Calculated properties

compound	space group	system	functional	volume [Å³ per atom]	experiment
InGaAsBi	Pmm2	-	GGA-PBE	31.5	-
hexagonal WC	P-6m2	-	BLYP	10.9	volume 10.32 Å³/atom (diffraction)
copper cobaltite (CuCo₂O₄)	Imma	-	PBE+U	10.0	-
Ag₃Cu₃Sn₂	Pm	-0.8% uniaxial strain along [001]	PET-OMat-S (machine-learned potential)	17.1	-
Ca2AlAsO6	Fm-3m	at 6 GPa	GGA-PBEsol	9.8	-
MgCdZn2O4	R3m	+2.25% biaxial strain in the (11-20) plane	GGA-PBEsol	13.1	-
VCoSi	Pnma	-3% biaxial strain in the (100) plane	CHGNet 0.3.0 (machine-learned potential)	11.9	unstrained VCoSi (Pnma): volume 12.23 Å³/atom (293 K, diffraction)
Ga5PAs2Sb2	R3m	at 4.5 GPa	PET-OMAD-S (machine-learned potential)	22.8	-
ScInAlN₃	C2/m	-	DFT-LDA	10.6	-
GeSe2	I-42d	-	GGA-PBE	29.6	-
wurtzite zinc oxide	P6₃mc	-2% uniaxial strain along [1-100]	PW91	12.1	unstrained ZnO (P63mc): volume 11.80 Å³/atom (diffraction)
Mg₅S₄Se	I4̄m2	-	PBEsol+D3(BJ)	23.1	-